Calculated properties

PBE+U gives Rb<sub>2</sub>V<sub>2</sub>O<sub>5</sub>F<sub>2</sub> (space group C2/c) a largest spin moment on one atom of 0.000 μB.
SCAN predicts that NaCrTeS<sub>4</sub> (space group P2/m) has a largest spin moment on one atom of 2.870 μB.
DFT-PBEsol predicts that silver chromium disulfide (space group R3m) (+2% biaxial strain in the (0001) plane) has a largest spin moment on one atom of 2.638 μB, an energy relative to the unstrained cell of 5.179 meV/atom and a mean in-plane stress, positive in tension of 2.338 GPa. In experiments on AgCrS2 (R3m), the ordered moment is 2.66 μB (for Cr, at 1.5 K, by neutron diffraction, on a powder).
DFT (LDA) gives Fe<sub>3</sub>GaO<sub>6</sub> (space group R3) a largest spin moment on one atom of 3.630 μB.
RPBE gives BaFe<sub>2</sub>PbO<sub>6</sub> (space group P4/mmm) a largest spin moment on one atom of 2.944 μB.
PBE+U gives BaCoV<sub>3</sub>O<sub>10</sub> (space group P-1) a largest spin moment on one atom of 2.950 μB.
PBE+U predicts that LuV<sub>3</sub>O<sub>9</sub> (space group P2<sub>1</sub>/m) has a largest spin moment on one atom of 0.000 μB.
DFT-PBE gives Co<sub>2</sub>ZrSnH<sub>6</sub> (space group Amm2) (spins alternating (100) planes) (remark: doubtful) a largest spin moment on one atom of 0.390 μB.
DFT-PBEsol predicts that MnZn<sub>4</sub> (space group Im-3m) (+1% uniaxial strain along [001]) (remark: not the ground state) has a largest spin moment on one atom of 2.776 μB, an energy relative to the unstrained cell of -0.003 meV/atom and a uniaxial stress, positive in tension of -0.005 GPa.
PBE+U gives NaMn2Ga3O8 (space group Pmna) a largest spin moment on one atom of 3.980 μB.
r²SCAN0 predicts that a two-dimensional crystal of manganese bromide (+0.5% biaxial strain in its plane) has a largest spin moment on one atom of 4.620 μB.
DFT (LDA) gives MnPS3 (space group C2/m) (+2% biaxial strain in the (001) plane, other dimensions held) a largest spin moment on one atom of 3.903 μB, an energy relative to the unstrained cell of 5.958 meV/atom and a mean in-plane stress, positive in tension of 2.833 GPa. When unstrained MnPS3 (C2/m) is measured, the ordered moment is 4.43 μB (for Mn, by neutron diffraction).
DFT-PBE gives trimanganese tetraoxide (space group Fd-3m) (at 8 GPa) a largest spin moment on one atom of 4.034 μB. Experimentally, Mn3O4 (hausmannite, I41/amd) at ambient pressure has an ordered moment of 3.17 μB (for Mn, 29 K, octahedral B' site).
PBE+U+D3(BJ) predicts that beta-copper(II) pyrophosphate (remark: not the ground state) has a largest spin moment on one atom of 0.762 μB.
DFT-PBEsol predicts that LiCrS<sub>2</sub> (space group P-3m1) has a largest spin moment on one atom of 2.821 μB. When it is measured, the ordered moment is 2.26 μB (for Cr, powder neutron diffraction).
PBE+U predicts that La<sub>3</sub>Ga<sub>5</sub>MnO<sub>14</sub> (space group P321) has a largest spin moment on one atom of 3.140 μB.
DFT-r2SCAN gives VCo<sub>6</sub>PO<sub>12</sub> (space group P1) a largest spin moment on one atom of 2.330 μB.
DFT-r2SCAN predicts that V<sub>2</sub>Mn<sub>2</sub>InO<sub>10</sub> (space group C2/m) has a largest spin moment on one atom of 3.310 μB.
DFT-PBE gives Fe<sub>8</sub>Co<sub>7</sub>Ni (space group P4/mmm) (-1% biaxial strain in the (001) plane) a largest spin moment on one atom of 2.747 μB, an energy relative to the unstrained cell of 1.319 meV/atom and a mean in-plane stress, positive in tension of -1.508 GPa.
DFT-HSE06 predicts that a two-dimensional crystal of vanadium(III) oxychloride (-1% biaxial strain in its plane) has a largest spin moment on one atom of 1.879 μB.
DFT-r2SCAN gives Na2CoSnO4 (space group C2/m) (-1% biaxial strain in the (001) plane) a largest spin moment on one atom of 2.559 μB, an energy relative to the unstrained cell of 1.687 meV/atom and a mean in-plane stress, positive in tension of -2.397 GPa.
DFT-r2SCAN gives RbFe<sub>3</sub>F<sub>10</sub> (space group I-42m) a largest spin moment on one atom of 4.280 μB.
DFT-PBE gives LiFeC<sub>2</sub>O<sub>6</sub> (space group R32) (+0.75% uniaxial strain along [0001]) a largest spin moment on one atom of 4.023 μB, an energy relative to the unstrained cell of 0.079 meV/atom and a uniaxial stress, positive in tension of 0.823 GPa.
PBE+U predicts that RbV3Ge2O9 (space group P63/mmc) has a largest spin moment on one atom of 1.890 μB.